compound & symmetry & case & theory & volume [Å³ per atom] & lab value \\
\hline
Au1 Pt3 Zn2 & P4/mmm & - & HSE & 15 & - \\
Ag4Al3 & Immm & +1% biaxial strain in the (001) plane & r²SCAN & 17 & - \\
Au6 Cu1 Pd1 Sc4 & I4mm & - & HSE & 18 & - \\
B1 W2 & I4/mcm & - & SCAN+rVV10 & 12 & volume 12.26 Å³/atom (diffraction) \\
Ge1 Li1 Rh2 & Immm & - & r²SCAN & 13 & - \\
Al1 N4 Sc2 Y1 & R-3m & -0.8% (10-10) biaxial strain & r2SCAN+D3(BJ)-ATM & 11 & - \\
Rb2Ag2HfS4 & C222 & - & HISS+SOC & 28 & - \\
MgCd2TeSe2 & C2/m & - & r²SCAN & 24 & - \\
As2 In7 P2 Sb3 & R3m & - & PBEsol+D3 & 30 & - \\
WTaRu6 & P-6m2 & - & r2SCAN+D3(BJ)+SOC & 14 & - \\
SrPd2Sn2 & C2/m & - & r2SCAN+SOC & 24 & - \\
Cu2 La1 Ni1 & R3m & - & HSE & 18 & - \\
Bi1 Co1 S1 & Pmn2₁ & - & r²SCAN & 18 & - \\
CoAuBi3 & P21/m & - & r²SCAN & 25 & - \\
F6 Li2 Pb1 & P-31m & - & optB88-vdW & 12 & - \\
Mg5ZnO6 & R32 & +0.5% biaxial strain in the (0001) plane & WC & 11 & - \\
Ni5Sn & Cmmm & - & GGA-PBEsol & 12 & - \\
Cs2 I1 K1 O1 & P4/mmm & - & GGA-PBEsol & 36 & - \\
In2AlGaS4 & I-42m & - & LDA & 21 & - \\
Mg1 O1 & - & -2% axial strain in the [001] direction & PET-OMAD-S (machine-learned potential) & 9 & unstrained Mg1 O1 (Fm-3m): volume 9.34 Å³/atom (296 K, diffraction) \\
Ga1 In1 P1 Sb1 & Pmm2 & +1.5% axial strain in the [100] direction & GGA-PBEsol & 27 & - \\
Hf1 Mo2 Si6 & C222 & - & AM05 & 14 & - \\
Ga1 Ir3 & Cmmm & - & rVV10 & 15 & - \\
NaLiCuPS4 & I-4 & -0.8% biaxial strain in the (001) plane & r2SCAN+D3(BJ) & 19 & - \\